DFT results

[DFT (r2SCAN)] Ca2CrFeO6 (space group #14): maximum magnetic moment on an individual atom = 3.00 μB, μ0M = 0.00 T, magnitude of the spin polarisation of the Fermi-level density of states = 0.0 %, ferromagnetic stabilization energy relative to the lowest competing magnetic order = -39 meV per magnetic atom
[r2SCAN+rVV10] Br6ClCr3Te (space group #156) (remark: the magnetic order is undecided): maximum magnetic moment on an individual atom = 2.96 μB, μ0M = 0.37 T, ferromagnetic stabilization energy relative to the lowest competing magnetic order = 0.1 meV per magnetic atom
[DFT (PBE)] AsOsSe (space group #198): maximum magnetic moment on an individual atom = 0.13 μB, μ0M = 0.05 T, magnitude of the spin polarisation of the Fermi-level density of states = 4 %, ferromagnetic stabilization energy relative to the lowest competing magnetic order = 0.0 meV per magnetic atom
[hybrid DFT (HSE06)] calcite-type VBO3 (space group R-3c): maximum magnetic moment on an individual atom = 1.60 μB, μ0M = 0.52 T, ferromagnetic stabilization energy relative to the lowest competing magnetic order = 3 meV per magnetic atom; vs measured: net moment = 0.362 μB/atom (from static magnetisation)